Calculated properties

| Compound | Symmetry | System | Functional | Mean atomic volume [A^3/atom] | measured |
|---|---|---|---|---|---|
| ordered Sc$_3$Mg$_{0.5}$Cd$_{0.5}$C | Fm$\bar{3}$m, no. 225 | (001)-plane biaxial strain: -1.5% | GGA-PBEsol | 18.4 | - |
| MoReS$_3$Se | P3m1, no. 156 | (0001)-plane biaxial strain: +3.6% | PBE+D3(BJ) | 18.6 | - |
| VPt2Si3 | Pmc21 | +3% biaxial strain in the (001) plane | LDA | 14.5 | - |
| Sc$_3$Ga$_2$AlN$_6$ | Cm, no. 8 | - | r²SCAN | 12.3 | - |
| cubic perovskite CaSnO3 | Pm-3m | - | GGA-PBE | 13.4 | volume = 10.97 Å³/atom (diffraction) |
| Ta | Fm-3m | - | GGA-PBE | 18.8 | Ta (P-421m): volume = 18.41 Å³/atom (diffraction) |
| α-Ti | P6$_3$/mmc, no. 194 | - | PET-OMat-S (machine-learned potential) | 17.3 | volume = 17.66 Å³/atom (diffraction) |
| ZnIn$_6$GeN$_8$ | P3m1, no. 156 | - | GGA-PBE | 14.9 | - |
| Pb$_2$ZrNbO$_6$ | P4mm, no. 99 | - | GGA-PBEsol | 13.9 | - |
| YAgMn3O8 | P3m1 | - | PBE+U | 12.1 | - |
| Fe5Co2Ni3 | P2/m | -1% uniaxial strain along [010] | PET-OMat-S (machine-learned potential) | 11.2 | - |
| NaLiCr3O7 | Pm | - | PBE+U | 11.8 | - |